Calculated properties

[r²SCAN+D4] C4F12O5Sb2 (C2/c), under 2 GPa pressure: computed smallest valence-to-conduction band gap at the same k-point = 4.925 eV
[HSE06+D3(BJ)] GaAuCl4 (P-1): computed smallest valence-to-conduction band gap at the same k-point = 4.036 eV
[CAM-B3LYP] bismuthinite (Bi2S3), (100) in-plane biaxial strain of -1.5%: computed smallest valence-to-conduction band gap at the same k-point = 4.523 eV [experiment: Bi2S3 (Pnma): smallest direct gap = 1.7 eV (electrodeposited film)]
[LMBJ] wurtzite GaP (P63mc), shear strain of +3.38% between the [1-100] and [11-20] directions: computed smallest valence-to-conduction band gap at the same k-point = 2.104 eV [experiment: GaP (P63mc): band gap = 2.19 eV (nanostructure, film, 10 K, photoluminescence excitation)]
[PBEsol+U+D3(BJ)] KNa2AsO4 (I222), on the lattice of KAg2AsO4: computed smallest valence-to-conduction band gap at the same k-point = 3.752 eV
[rVV10] C7H5IO2 (P21): computed smallest valence-to-conduction band gap at the same k-point = 2.192 eV
[r²SCAN] ordered Si0.5Ge0.5 (I-4): computed smallest valence-to-conduction band gap at the same k-point = 1.498 eV
[r²SCAN] Sn2BaO3 (C2/c), under 2 GPa pressure: computed smallest valence-to-conduction band gap at the same k-point = 1.807 eV
[r²SCANh] In4PAsSb2 (I-42m): computed smallest valence-to-conduction band gap at the same k-point = 0.460 eV
[GGA-PBEsol] Ga2AlN2P (Imm2) (remark: doubtful: the gap is so narrow that the bands may be crossed or inverted): computed smallest valence-to-conduction band gap at the same k-point = 0.187 eV
[DD-r²SCANH] ScAl6GaP8 (P3m1): computed smallest valence-to-conduction band gap at the same k-point = 2.887 eV
[DD-r²SCANH] CH7B3O (P-1): computed smallest valence-to-conduction band gap at the same k-point = 8.111 eV